Calculated properties

Formula; Symmetry; System; Functional; Remark; Result; experiment
rutile GeO2; P42/mnm, no. 136; -0.5% strain applied along the [100] axis; PBEsol; -; static dielectric constant 13.9; unstrained GeO2 (P42/mnm): static permittivity 14.5 (single crystal, in the basal plane, infrared reflectance)
Hg2 K2 S1 Se1 Te1; Cm, no. 8; -; PBEsol; doubtful; lattice constant a 14.45 Å; -